- Cu3SbS3 (R3c): PET-OMat-S+D3(BJ) (machine-learned potential) arithmetic mean of the Voigt and Reuss shear moduli 18.21 GPa, Young's modulus (Voigt–Reuss–Hill average) 48.63 GPa, elastic stiffness constant C11 68.19 GPa, elastic stiffness constant C12 36.21 GPa, elastic stiffness constant C13 42.15 GPa, elastic stiffness constant C33 64.98 GPa
- PbGe2SnTe5 (P3m1): SCAN (remark: doubtful: it includes the strain energy of another functional's geometry) formation energy -0.12 eV atom⁻¹
- NbNBr (Pmn21), uniaxial strain ε = +1% along [100]: r2SCAN+D3(BJ) mean atomic volume 21.4 Å^3/atom
- lead scandium tantalate (P4/mmm): DFT-HSE06 calculated E_g 3.17 eV
- Au3In2Bi (C2/m): PET-OMat-S (machine-learned potential) (remark: without LO-TO splitting) highest-frequency Γ mode without LO–TO splitting 129 1/cm
- Li3Al2 (R-3m): SCAN N(E) within ~0.2 eV of E_F 0.186 states/eV per atom
- TiSiC2 (P3m1), -0.5% uniaxial strain along [0001]: DFT-PBEsol (remark: doubtful) ε_∞ (isotropic average) 13.97
- Cs2CdSnCl6 (P4/mmm): DFT-PBE mean atomic volume 33.2 Å^3/atom
- La2C3 (I-43d): MACE-MPA-0 (machine-learned potential) mean atomic volume 17.2 Å^3/atom [experimental value: volume 17.14 Å³/atom (diffraction)]
- NaAgLi2H8N4 (C2), +1.2% uniaxial strain along [001]: DFT-PBEsol first-shell N bond distance (max.) 1.038 Å, mean transverse strain ε_trans -0.304 %
- W2CO (P-6m2): DFT-PBEsol N(E) within ~0.2 eV of E_F 0.496 states/eV per atom, average Fermi velocity 5.529 10⁵ m/s
- Ge4SSeTe2 (Pm), -1% equibiaxial strain in (010): DFT-PBEsol (remark: doubtful: the gap is so narrow that the bands may be crossed or inverted) calculated min. direct gap 0.187 eV
- CrZrN2Cl (F222): DFT-PBEsol N(E) within ~0.4 eV of E_F 0.512 states/eV per atom, max. atomic spin moment m_s 2.189 Bohr magnetons
- Mn2HgCd (Fm-3m), uniaxial strain ε = -1.2% along [111]: DFT-PBE N(E) within ~0.2 eV of E_F 0.573 states/eV per atom, average Fermi velocity 4.070 10⁵ m/s, max. atomic spin moment m_s 3.751 Bohr magnetons, E(ε) − E(0) 1.378 meV atom⁻¹, uniaxial tensile stress (negative in compression) -1.982 GPa
- MoReTe4 (P-6m2): r2SCAN+rVV10 magnetic moment 0.16 Bohr magnetons per atom
- tungsten trioxide (P4/nmm), uniaxial strain ε = +2.25% along [001]: DFT-PBEsol cell length a 5.317 Å, c 4.001 Å, calculated density 6.805 g cm⁻³, mean nearest-neighbour distance 1.831 Å, shortest O–X distance (X in the first shell) 1.762 Å, first-shell O bond distance (max.) 1.900 Å [experimental value: unstrained WO3 (P21/c): density 7.29 g/cm³ (298 K); unstrained WO3 (P4/nmm): a = 5.303, c = 3.935 Å (diffraction)]
- LiRuIn2 (Fm-3m), +4.5% equibiaxial strain in (110): DFT-PBEsol N(E) within ~0.2 eV of E_F 0.522 states/eV per atom, average Fermi velocity 6.091 10⁵ m/s, E(ε) − E(0) 37.58 meV atom⁻¹, half-trace of the in-plane stress tensor (compression negative) 7.387 GPa
- TaNb2VO10 (Pm), -0.75% equibiaxial strain in (001): DFT-PBEsol first-shell V bond distance (max.) 2.043 Å, ε_⊥ (normal to the (001) plane) 0.644 %
- LiAu2SbI6 (P4/m): DFT-HSE06 (remark: doubtful: the step to a band edge, which was taken from another method's bands, may not hold here) calculated E_g 1.07 eV
- GeSi2O6 (C2), +1.5% biaxial strain in the (001) plane: DFT-PBE cell length a 8.939 Å, cell parameter along the b axis 5.080 Å, c 5.543 Å, calculated density 2.966 g cm⁻³, mean nearest-neighbour distance 1.645 Å, shortest Si–X distance (X in the first shell) 1.628 Å
- GeSi5 (Pmma), -2.4% strain along [010], no Poisson relaxation: DFT-PBEsol (remark: doubtful: the gap is so narrow that the bands may be inverted) electron band mass 0.28 mₑ
- calcite-type lutetium borate, +2% (0001) biaxial strain, out-of-plane dimension fixed: PBE+D3(BJ) calculated min. direct gap 5.332 eV
- Al8AsPSb6 (Amm2), +1.8% [001]/[100] shear strain: DFT-PBEsol (remark: doubtful) orientationally averaged effective hole mass (harmonic average) 0.335 mₑ
- Ga5AlN6 (R3), uniaxial strain ε = +0.8% along [0001]: HSE06@PBE calculated min. direct gap 3.255 eV